{"formula": "SrAg2GeS2Se2", "sg": "P1", "case": "-2% biaxial strain in the (010) plane", "xc": "HSE", "volume per atom [Å^3/atom]": 24.4}
{"formula": "rhombohedral Al2 Ca1 Sb2", "sg": "No. 166", "xc": "GGA-PBEsol", "volume per atom [Å^3/atom]": 28.0}
{"formula": "AgRhSe2", "sg": "R-3m", "xc": "DFT-LDA", "volume per atom [Å^3/atom]": 18.5}
{"formula": "trigonal ordered In0.5Ga0.5P", "sg": "No. 156", "case": "-1.5% (0001) biaxial strain", "xc": "GGA-PBEsol", "volume per atom [Å^3/atom]": 22.2}
{"formula": "rhombohedral barium bismuthate", "case": "-1% [0001] uniaxial strain", "xc": "r²SCAN", "volume per atom [Å^3/atom]": 16.5, "experiment": "unstrained BaBiO3 (R-3): volume 16.52 Å³/atom (diffraction)"}
{"formula": "tetragonal Br1 F1 Rb1", "sg": "No. 139", "xc": "DFT-LDA", "volume per atom [Å^3/atom]": 24.6}
{"formula": "L12 TiPt3", "sg": "No. 221", "case": "+1% [001] uniaxial strain", "xc": "PET-OMAD-S (machine-learned potential)", "volume per atom [Å^3/atom]": 14.8, "experiment": "unstrained TiPt3 (Pm-3m): volume 14.80 Å³/atom (diffraction)"}
{"formula": "orthorhombic ordered Sn2.5Si1.5Pb", "sg": "No. 44", "xc": "GGA-PBEsol", "volume per atom [Å^3/atom]": 30.8}
{"formula": "tetragonal ordered CaSe0.8Te0.2", "sg": "No. 87", "xc": "PET-OMAD-S+D3(BJ) (machine-learned potential)", "volume per atom [Å^3/atom]": 25.2}
{"formula": "monoclinic Ge5 Se1 Sn1 Te5", "sg": "No. 8", "case": "-3% [001] uniaxial strain", "xc": "GGA-PBEsol", "volume per atom [Å^3/atom]": 25.9}
{"formula": "tetragonal Nb1 Pt5 Zn2", "sg": "No. 139", "xc": "r²SCAN", "volume per atom [Å^3/atom]": 15.0}
{"formula": "rhombohedral Hg1 P2", "sg": "No. 160", "xc": "DFT-LDA", "volume per atom [Å^3/atom]": 20.8}